Zn2MgO3 (I-4m2), (001)-plane biaxial strain: -1.2% by rigid-ion Morse (force field) (remark: without LO-TO splitting) => top optical phonon 670 cm-1
zinc-blende beryllium selenide (F-43m) by GGA-PBE (remark: without LO-TO splitting) => top optical phonon 495 cm-1; vs expt.: BeSe (F-43m): highest zone-centre phonon = 501 cm⁻¹ (film, Raman scattering)
Hg5SeTe4 (I-4) by PET-OMat-S+D3(BJ) (machine-learned potential) (remark: without LO-TO splitting) => top optical phonon 156 cm-1
LiAgGa2 (Fm-3m) by GGA-PBEsol (remark: without LO-TO splitting) => top optical phonon 298 cm-1
CdHgS2 (P3m1) by r2SCAN meta-GGA (remark: without LO-TO splitting) => top optical phonon 290 cm-1
MgH2 (magnesium dihydride) (P4_2/mnm), under 16 GPa by PET-MAD-S 1.6 (machine-learned potential) (remark: without LO-TO splitting) => top optical phonon 1908 cm-1
MgZnSSe (P3m1) by r2SCAN meta-GGA (remark: without LO-TO splitting) => top optical phonon 350 cm-1
Ru2SrBaO6 (Amm2) by SevenNet-0 (machine-learned potential) (remark: without LO-TO splitting) => top optical phonon 461 cm-1
Hg2AsCl (P3m1), on the lattice of Cd2AsCl by GGA-PBE (remark: without LO-TO splitting) => top optical phonon 185 cm-1
cubic perovskite lead(II) zirconate by RPBE (remark: without LO-TO splitting) => top optical phonon 507 cm-1
GaInSb2 (R-3m) by GGA-PBEsol (remark: without LO-TO splitting) => top optical phonon 121 cm-1
GeCl2, sheet by GGA-PBE (remark: without LO-TO splitting) => top optical phonon 254 cm-1
HfSSe (P3m1) by rev-vdW-DF2 (remark: without LO-TO splitting) => top optical phonon 301 cm-1
ZrTiO4 (zirconium titanate) (I-4m2) by GGA-PBE (remark: without LO-TO splitting) => top optical phonon 635 cm-1; vs expt.: ZrTiO4 (alloy, Pbcn): highest zone-centre phonon = 799 cm⁻¹ (Raman spectroscopy)
MoW2N3 (P-6m2), (0001)-plane biaxial strain: -2% by GGA-PBEsol (remark: without LO-TO splitting) => top optical phonon 530 cm-1
Sn2GeSi (P3m1) by GFN1-xTB (tight binding) (remark: without LO-TO splitting) => top optical phonon 354 cm-1
Ni2NF (P-4m2) by PET-MAD-S 1.6 (machine-learned potential) (remark: without LO-TO splitting) => top optical phonon 844 cm-1
low quartz (silicon(IV) oxide), -1.2% axial strain in the [0001] direction by GGA-PBEsol (remark: without LO-TO splitting) => top optical phonon 1138 cm-1; vs expt.: unstrained SiO2 (P3221): highest zone-centre phonon = 1157 cm⁻¹ (1.5 K, infrared reflectivity fit)
Cs2SiF6 (cesium silicofluoride) (Fm-3m) by GGA-PBE (remark: without LO-TO splitting) => top optical phonon 678 cm-1; vs expt.: highest zone-centre phonon = 723 cm⁻¹ (powder, infrared absorption in Nujol mull)
ZrGeO4 (zirconium orthogermanate) (Pmn2_1) by GGA-PBE (remark: without LO-TO splitting) => top optical phonon 760 cm-1; vs expt.: ZrGeO4 (I41/a): highest zone-centre phonon = 802 cm⁻¹ (powder, Raman spectroscopy)
Zr3Sr2BaO9 (Cmmm) by rigid-ion Morse (force field) (remark: without LO-TO splitting) => top optical phonon 912 cm-1
FeNi2Co (I-4m2) by PET-OMat-S (machine-learned potential) (remark: without LO-TO splitting) => top optical phonon 262 cm-1
D022 tantalum trialuminide, -2% axial strain in the [001] direction by vdW-DF-C09 (remark: without LO-TO splitting) => top optical phonon 364 cm-1
In2PAs (P-4m2), +3% biaxial strain in the (001) plane by revPBE (remark: without LO-TO splitting) => top optical phonon 266 cm-1